First-principles data

crystal & symmetry & system & experimental value & functional & remark & net magnetization [μ_B/atom] \\
\hline
cubic K2MnF6 & - & - & - & rVV10+U & - & 0.3 \\
AuMnV2O7 & C2 & - & - & optB88-vdW & - & 0.4 \\
ScFe3Mn3Sn6 & P6mm & +1.5% biaxial strain in the (0001) plane & - & GGA-PBE & - & 1.1 \\
Tl2CoVF7 & Imma & - & - & PBE+U & - & 0.5 \\
hcp Tm & P63/mmc & -2% uniaxial strain along [11-20] & unstrained Tm (P63/mmc): saturation moment per atom 7.14 μB (low-temperature saturation magnetization) & GGA-PBEsol & - & 1.1 \\
PdNi4 & #166 & ferromagnetically ordered & - & GGA-PBE & - & 0.6 \\
Cu3Ni5 & I4/mmm & - & - & GGA-PBE & - & 0.2 \\
FeNiB2 & I-4m2 & -4.5% biaxial strain in the (110) plane & - & GGA-PBEsol & - & 0.2 \\
MnFeGaAs & #4 & (010) biaxial strain, ε = +2.25% & - & DFT-LDA & - & 0.8 \\
BaCaFeNbO6 & F-43m & - & - & r²SCAN & - & 0.5 \\
MoCu2Al & F-43m & on the lattice of NiCu2Al & - & LAK & doubtful & 0.5 \\
MnN & I-4m2 & - & - & revPBE & - & 0.0 \\
CsCl-type CoSi & #221 & in the CoAl lattice & - & GGA-PBEsol & - & 0.3 \\
Mn2Rh2SbIn3 & #6 & - & - & vdW-DF2 & - & 0.0 \\
Co11Pd3 & P3m1 & - & - & GGA-PBEsol & - & 1.4 \\
Ba6Y2Fe4O15 & #5 & - & - & PBE+U & - & 0.0 \\
NaCrO2 & C2/m & +3% uniaxial strain along [001] & - & revPBE & - & 0.0 \\
FePb2 & #58 & in the FeSb2 lattice & - & r²SCAN & - & 0.5 \\
VSnS3Se & #156 & - & - & DFT-LDA & - & 0.2 \\
NbMo2ReS8 & #187 & - & - & PBE+D3(BJ) & - & 0.0 \\
PdNi & Pm-3m & - & - & DFT-LDA & - & 0.4 \\
FePtPdNi & #47 & external pressure of 4 GPa & - & WC & - & 1.2 \\
CdMnO2 & C2/m & +1.6% uniaxial strain along [100] & - & r²SCAN & - & 0.0 \\
MnFePd6 & P4/mmm & - & - & PW91 & - & 1.1 \\
RbIn2CoF10 & #51 & - & - & r²SCAN & - & 0.0 \\
GdLuBr6 & - & sheet & - & GGA-PBE & - & 0.9 \\
Na2Mn2PAs & #99 & ferromagnetic (100) planes stacked antiferromagnetically & - & revPBE & - & 0.0 \\
Cr3Si & #225 & - & - & r²SCAN & doubtful & 0.5 \\
PtCuNi & F-43m & - & - & GGA-PBEsol & - & 0.3 \\
TiPtAl2 & #225 & +0.5% strain applied along the [110] axis & - & AM05 & - & 0.5 \\
FeCo2Ni4 & #166 & - & - & PW91 & - & 1.2 \\
Co5Pd & P-3m1 & -2.4% uniaxial strain along [1-100], other dimensions held & - & GGA-PBEsol & - & 1.4 \\